Calculated properties

LDA run on CdHfF6 [P4/mmm], -2.25% biaxial strain in the (001) plane, other dimensions held finished: strain energy per atom = 17.62 meV atom⁻¹, average in-plane stress (tensile positive) = -7.031 GPa
WC run on LaSr5 [No. 123] finished: ΔH_f = 0.04 eV/atom
PET-MAD-S 1.6 (machine-learned potential) run on Ba3V2O8 [R-3m], -0.5% uniaxial strain along [1-100] finished: volume = 15.8 Å3/atom; vs expt.: unstrained Ba3V2O8 (R-3m): volume 15.88 Å³/atom (diffraction)
CHGNet 0.3.0+D3(BJ) (machine-learned potential) run on BrGeP [No. 186], at 1 gigapascals finished: volume = 22.4 Å3/atom
HSE06 run on WO3 [Pbcn], +2.4% uniaxial strain along [001] finished: unit-cell parameter a = 7.714 Å, lattice constant b = 7.452 Å, unit-cell parameter c = 7.737 Å, crystallographic density D_x = 6.924 g/cm³, average nearest-neighbor distance = 1.783 Å, shortest center-to-vertex distance in the W coordination polyhedron = 1.758 Å; vs expt.: unstrained WO3 (rhombic, Pbcn): density 7.16 g/cm³
AM05+SOC run on LaNi2O6Ta [No. 146] finished: maximum atom-resolved spin moment = 1.305 μB, maximum absolute local orbital moment = 0.144 μB
HSE06 run on C2Pd2Pt [No. 5], (010)-plane biaxial strain: -3% finished: calculated VBM–CBM gap = 0.00 eV
rev-vdW-DF2 run on ordered Hf0.5Ti0.5SeTe [No. 12] finished: density of electronic states g(E) within roughly 0.2 eV on either side of the Fermi level = 0.306 states/eV per atom
MS-B86bl run on Al6OsReU4 [No. 164], +1.5% strain applied along the [0001] axis finished: density of electronic states g(E) within roughly 0.4 eV on either side of the Fermi level = 1.461 states/eV per atom, spin polarization ratio near the Fermi energy = 49.96 %, maximum atom-resolved spin moment = 2.105 μB
r2SCAN run on Cd2S7Zn5 [No. 160] finished: m_e* = 0.19 m0
r2SCAN+D3(BJ) run on As2O9S2 [No. 14], at 1.5 gigapascals (remark: doubtful: the result may have an error that comes from the set-up or the analysis) finished: m_e* = 1.68 m0
r2SCAN+D3(BJ) run on SnGeBi4Te8 [Cm], -1.5% uniaxial strain along [010] finished: longest Bi–X distance (X = first-shell neighbor) = 3.276 Å, average transverse strain = 0.527 %
rVV10 run on C8H14O4 [No. 1] finished: volume = 8.1 Å3/atom; vs expt.: volume 8.53 Å³/atom (296 K, diffraction)
HSE03 run on AlFe2Rh2SiTi2 [No. 115] finished: volume = 12.9 Å3/atom
DD-RSH-CAM run on ordered Cs2Na0.5Li0.5BP2 [No. 8] finished: calculated lowest direct bandgap = 3.199 eV, optical transition energy (median) = 5.806 eV
PBEsol run on SrCaZr2O6 [Pmn21] finished: calculated lowest direct bandgap = 3.955 eV
SevenNet-0 (machine-learned potential) run on Mg4RhPd2Ag [R-3m], +3% biaxial strain in the (11-20) plane finished: strain energy per atom = 10.87 meV atom⁻¹, average in-plane stress (tensile positive) = 3.347 GPa
r2SCAN run on ordered In0.75Al0.25P0.75As0.25 [No. 25], in the unit cell of Ga3AlP3As finished: compression modulus = 143 GPa
EV93 run on Bi2Se3Sn3Te3 [No. 12] finished: density of electronic states g(E) within roughly 0.4 eV on either side of the Fermi level = 0.285 states/eV per atom
CHGNet 0.3.0 (machine-learned potential) run on La2RuScSe6 [No. 225], at 1 gigapascals finished: volume = 24.2 Å3/atom
HSE06 run on As2CsS7V [No. 5] finished: net magnetization = 0.18 μB/atom
PET-OMat-S (machine-learned potential) run on Co6In2SbSn [No. 187] finished: Hill-averaged shear modulus G_H = 42.84 GPa, isotropic Young's modulus in the Voigt–Reuss–Hill (VRH) scheme = 114.9 GPa, single-crystal elastic constant C11 = 176.8 GPa, single-crystal elastic constant C12 = 115.2 GPa, single-crystal elastic constant C13 = 67.80 GPa, single-crystal elastic constant C33 = 229.5 GPa
HSE06 run on HgMg2S2Te [No. 36] finished: crystallographic density D_x = 4.579 g/cm³, average nearest-neighbor distance = 2.536 Å, unit-cell parameter a = 12.76 Å, lattice constant b = 7.283 Å, unit-cell parameter c = 6.884 Å, mean Hg-site bond distance (CN = 4) = 2.711 Å
MACE-MPA-0 (machine-learned potential) run on GeIn4Te3 [No. 139] finished: single-crystal elastic constant C44 = 12.89 GPa, ν_H = 0.311, longitudinal sound velocity v_l (polycrystalline) = 3.094 km s⁻¹, aggregate shear-wave velocity V_S = 1.620 km s⁻¹, Debye temperature from elastic constants = 174.8 K